DFT results

orthorhombic BaZn$_2$As$_2$ / SCAN / unit-cell edge length a 10.000 Å / cell length b 4.235 Å / cell parameter along the c axis 10.836 Å; vs experimental value: a = 10.01, b = 4.246, c = 10.91 Å (diffraction, on the paper's own axes)
NbI5 (space group P-1) / RPBE (remark: it relaxed far from the starting structure) / unit-cell edge length a 8.737 Å / cell length b 10.106 Å / cell parameter along the c axis 12.133 Å / interaxial angle alpha 113.99 deg / β 82.02 deg / interaxial angle gamma 122.21 deg; vs experimental value: a = 7.591, b = 10.322, c = 6.977 Å (X-ray diffraction, on the paper's own axes)